At the PET-OMat-S (machine-learned potential) level, intermetallic MgScCu2Ga2 (P-3m1) shows a formation energy per atom of -0.36 eV per atom.
According to HISS, TaPd2 (Fmmm) has a volume per atom of 15.6 Å3/atom. In the lab, TaPd2 (Immm) shows a volume of 15.36 Å³/atom (diffraction).
At the r²SCAN level, ScAl3C3 (scandium aluminum carbide) (P63/mmc) shows a calculated largest energy gap near the Fermi level of 0.283 eV and a calculated HOMO-LUMO gap of 0.283 eV.
According to r²SCAN, CaLaIrCu (Amm2) has a volume per atom of 23.5 Å3/atom.
At the PBEsol+DMFT level, a Pt-on-Rh substitution in intermetallic Mg2NbRh4In (P4/mmm) (site fraction 1/16) shows a maximum PM-phase persistent d-shell moment of 0.079 Bohr magnetons and a largest instantaneous d-shell magnetic moment of 1.696 Bohr magnetons.
According to HSE06, LaBiAl2O6 (R3) has a length of lattice vector a of 5.360 Å and a c of 13.13 Å.
According to r²SCAN, a neutral Al antisite on the Rh site in intermetallic RuRhAl2 (Fm-3m) (pure-element reservoirs, 32-atom supercell) (remark: doubtful) has an E_f of 1.49 eV.
At the SevenNet-l3i5 (machine-learned potential) level, Ta3NbSi3 (tantalum niobium silicide) (Cmcm) shows a bulk modulus B0 of 185 GPa.
At the BEEF-vdW level, Sc2BiTe (scandium bismuth telluride) (R-3m) shows a stiffness matrix element C13 of 40.97 GPa, a stiffness matrix element C33 of 81.20 GPa, a stiffness matrix element C44 of 44.61 GPa, a Poisson's ratio (Voigt–Reuss–Hill average) of 0.260, an aggregate compressional wave velocity VP of 3.821 km/s and a transverse acoustic velocity vT in polycrystalline form of 2.175 km/s.
At the EV93 level, a (110) slab of intermetallic LiNbFeSn (F-43m) (d_slab = 8.6 Å) shows a maximum site-projected spin moment of 2.174 Bohr magnetons.
According to HSE06+D3(BJ), a two-dimensional crystal of ordered Zr0.6Ti0.4S2 (C2/m) (1L nanosheet) has a calculated smallest direct gap of 1.481 eV.
According to MS-PBEl, ordered Hf3In0.75Ga0.25 (P4/mmm) has a density of states within about 0.4 eV of the Fermi energy of 0.803 states/eV per atom.
At the PET-OMAD-S (machine-learned potential) level, a (100) slab of Hf5N4 (hafnium nitride) (I4/m) (d_slab = 3.5 Å) shows a surface energy per unit area of 2.21 J/m2.
At the HSE06 level, a (101) slab of intermetallic Y3Pt2Ni (P4/mmm) (d_slab = 13.0 Å) shows a calculated electronic band gap of 0.00 eV.
According to HSE06, a Ge-on-Si substitution in Cu2FeSiS4 (Pmn21) (site fraction 1/4) has a calculated largest energy gap near the Fermi level of 1.947 eV, a calculated HOMO-LUMO gap of 1.947 eV, a net spin magnetisation per cell of 16 Bohr magnetons and a maximum site-projected spin moment of 3.488 Bohr magnetons.
At the r2SCAN+rVV10 level, a (100) slab of Sc2V3O8 (scandium vanadium oxide) (C2/m) (d_slab = 14.9 Å) (remark: doubtful: the gap is so narrow that the bands may be crossed or inverted) shows a calculated electronic band gap of 0.04 eV.